DFT results

NiTi<sub>3</sub>Si<sub>4</sub> (Pm, monoclinic), ε<sub>biax</sub> = +2.25% in the (001) plane, all other strains zero | PBEsol | D(E) averaged from about 0.2 eV below to about 0.2 eV above E<sub>F</sub>: 0.509 states/eV per atom | strain energy per atom: 14.88 meV atom⁻¹ | mean in-plane stress σ<sub>∥</sub> (positive = tensile): 7.205 GPa
Co<sub>2</sub>CaB<sub>2</sub> (Fddd, orthorhombic) | PBE | volume: 12.2 Å^3/atom
Fe<sub>3</sub>Si (Fm-3m, cubic), at 5 GPa | PBE | net magnetization: 1.23 μB per atom [experiment: Fe3Si (DO3, Fm-3m) at ambient pressure: saturation moment per atom 1.2 μB (extrapolated to 0 K)]
GeSn<sub>5</sub>N<sub>8</sub> (F-43m, cubic), under uniaxial strain of -1.5% in the [001] direction | PET-OMat-S (machine-learned potential) | strain energy per atom: 1.783 meV atom⁻¹ | axial stress under uniaxial loading (tensile positive): -2.902 GPa
PbGeP2 (P3m1), on the lattice of PbSiP2 | B3PW91 (remark: doubtful: the step to a band edge, which was taken from another method's bands, may not hold here) | calculated E<sub>g</sub> (direct): 1.448 eV
AlGa<sub>5</sub>As<sub>6</sub> (Cm, monoclinic), under biaxial strain of -1.5% in the (001) plane | MACE-MPA-0+D3(BJ) (machine-learned potential) | strain energy per atom: 5.244 meV atom⁻¹ | mean in-plane stress σ<sub>∥</sub> (positive = tensile): -2.503 GPa
ZrWSe<sub>4</sub> (P-6m2, hexagonal), lattice fixed to that of WMoSe<sub>4</sub> | optB88-vdW | D(E) averaged from about 0.2 eV below to about 0.2 eV above E<sub>F</sub>: 0.294 states/eV per atom
BiAg<sub>2</sub>O<sub>3</sub> (Pc, monoclinic) | r2SCAN | volume: 15.2 Å^3/atom [experiment: volume 14.99 Å³/atom (diffraction)]